Calculated properties

MgB2O4 (space group Pbcn) was studied in HSE06, where its computed minimum direct energy gap equals 7.39 eV. Within HSE06, SnIn2CdAs4 (space group No. 121) is found to have a computed minimum direct energy gap of 0.34 eV and a computed E_gap with SO coupling of 0.24 eV. YSrF5 (space group No. 15) was studied in HSE06, where its computed minimum direct energy gap equals 9.49 eV. Within HSE06, ZnCa4Se5 (space group No. 160) is found to have a computed minimum direct energy gap of 2.51 eV and a computed E_gap with SO coupling of 2.38 eV. SnCsS3 (space group No. 2) was studied in HSE06, where its computed minimum direct energy gap equals 2.86 eV and its computed E_gap with SO coupling equals 2.72 eV. In the lab, SnCsS3 (P-1) shows a band gap of 2.44 eV (triclinic). SrMg2Sb2 (space group P-3m1) was studied in HSE06, where its computed minimum direct energy gap equals 2.20 eV and its computed E_gap with SO coupling equals 1.28 eV. Within HSE06, Al2Se3 (space group R-3m) is found to have a computed minimum direct energy gap of 1.85 eV. As measured, Al2Se3 (wurtzite, P63mc) has a band gap of 3.1 eV (298 K). Ag2CuTaTe4 (space group P-42m) was studied in r²SCAN, where its computed minimum direct energy gap equals 1.81 eV and its computed E_gap with SO coupling equals 1.29 eV. Within HSE06, CaAg2SiS4 (space group I222) is found to have a computed minimum direct energy gap of 2.13 eV, a computed E_gap with SO coupling of 1.45 eV, a mass per unit volume of 3.98 g/cm3 and an E_compound − E_competing phases of 35 meV/atom. BaSeO3 (space group No. 11) was studied in HSE06, where its computed minimum direct energy gap equals 5.36 eV, its computed E_gap with SO coupling equals 5.36 eV, its mass per unit volume equals 4.96 g/cm3 and its E_compound − E_competing phases equals -127 meV/atom. AgLaCa2F8 (space group No. 139) was studied in HSE06, where its computed minimum direct energy gap equals 5.68 eV. PtYSb (space group No. 216) was studied in HSE06, where its computed minimum direct energy gap equals 0.89 eV. Experiment gives it a band gap of 0.16 eV (high-temperature resistivity). ZnCuAgSiTe4 (space group No. 82) was studied in HSE06+D3, where its computed minimum direct energy gap equals 1.86 eV, its computed E_gap with SO coupling equals 1.57 eV, its mass per unit volume equals 5.98 g/cm3 and its E_compound − E_competing phases equals -5 meV/atom. Ba2GeP2 (space group No. 14) was studied in HSE06, where its computed minimum direct energy gap equals 1.19 eV and its computed E_gap with SO coupling equals 0.95 eV. alpha-Cs2MoO4 (space group Pnma) was studied in HSE06, where its computed minimum direct energy gap equals 6.18 eV and its computed E_gap with SO coupling equals 6.18 eV. NbIn7Se20 (space group No. 1) was studied in HSE06, where its computed minimum direct energy gap equals 1.31 eV. FeLiGeO4 (space group No. 146) was studied in HSE06, where its computed minimum direct energy gap equals 4.60 eV, its mass per unit volume equals 3.68 g/cm3 and its E_compound − E_competing phases equals -9 meV/atom. Within r2SCANh, Ti2AlO5 (space group No. 63) is found to have a computed minimum direct energy gap of 1.08 eV, a mass per unit volume of 3.91 g/cm3 and an E_compound − E_competing phases of 34 meV/atom. GaCdSbTe (space group No. 160) was studied in HSE06, where its computed minimum direct energy gap equals 0.69 eV. SnCa2O4 (space group No. 55) was studied in HSE06, where its computed minimum direct energy gap equals 4.62 eV and its computed E_gap with SO coupling equals 4.53 eV. In experiments on SnCa2O4 (Pbam), the band gap is 5.05 eV. MgTe (space group F-43m) was studied in HSE06, where its computed minimum direct energy gap equals 3.32 eV and its computed E_gap with SO coupling equals 3.04 eV. Experiment gives it a band gap of 3.5 eV (quoted in the Experimental column of Table 1). Within HSE06, monoclinic GeP (space group No. 12) is found to have a computed minimum direct energy gap of 1.34 eV and a computed E_gap with SO coupling of 1.11 eV. As measured, GeP (C2/m) has a band gap of 0.9 eV. Within HSE06, AlZnAsSe (space group No. 160) is found to have a computed minimum direct energy gap of 2.47 eV and a computed E_gap with SO coupling of 2.36 eV. Within HSE06+D3, Zn2Si2As3P (space group No. 5) is found to have a computed minimum direct energy gap of 1.72 eV, a computed E_gap with SO coupling of 1.67 eV, a mass per unit volume of 4.56 g/cm3 and an E_compound − E_competing phases of 3 meV/atom. Within HSEsol, Cu2ZnSnSe3S (space group P1) is found to have a computed minimum direct energy gap of 1.00 eV, a mass per unit volume of 5.53 g/cm3 and an E_compound − E_competing phases of 3 meV/atom. When Cu2ZnSn(S0.25Se0.75)4 (alloy, kesterite, I-4) is measured, the optical gap is 1.1 eV (film, solar cell absorber, S/(S+Se) ratio by EDS, external quantum efficiency). Bi4As2Te3 (space group P-3m1) was studied in HSE06+D3, where its computed minimum direct energy gap equals 0.20 eV, its computed E_gap with SO coupling equals 0.00 eV, its mass per unit volume equals 8.70 g/cm3 and its E_compound − E_competing phases equals 23 meV/atom. Within HSE06, PdSrF4 (space group No. 140) is found to have a computed minimum direct energy gap of 3.66 eV, a mass per unit volume of 4.88 g/cm3 and an E_compound − E_competing phases of -18 meV/atom. Experimentally, PdSrF4 (I4/mcm) has a density of 4.97 g/cm³ (KBrF4 type, pycnometry). Within HSE06, Mg4Bi2O9 (space group No. 165) is found to have a computed minimum direct energy gap of 2.89 eV. Within HSE06, perovskite NaSbO3 (space group No. 62) is found to have a computed minimum direct energy gap of 3.12 eV and a computed E_gap with SO coupling of 3.13 eV. Measurements on NaSbO3 (ilmenite, R-3) find a band gap of 3.6 eV. GdKTe2 (space group No. 166) was studied in HSE06, where its computed minimum direct energy gap equals 1.94 eV. InMgCuTe3 (space group No. 8) was studied in HSE06, where its computed minimum direct energy gap equals 1.41 eV and its computed E_gap with SO coupling equals 1.22 eV. Within r2SCANh, Na4MgSi2Se6 (space group C2) is found to have a computed minimum direct energy gap of 3.93 eV, a computed E_gap with SO coupling of 3.83 eV, a mass per unit volume of 3.52 g/cm3 and an E_compound − E_competing phases of -15 meV/atom. Experiment gives it a band gap of 2.85 eV (monoclinic), a band gap of 2.85 eV (UV-vis-NIR diffuse reflectance) and a density of 3.506 g/cm³ (monoclinic, from X-ray cell).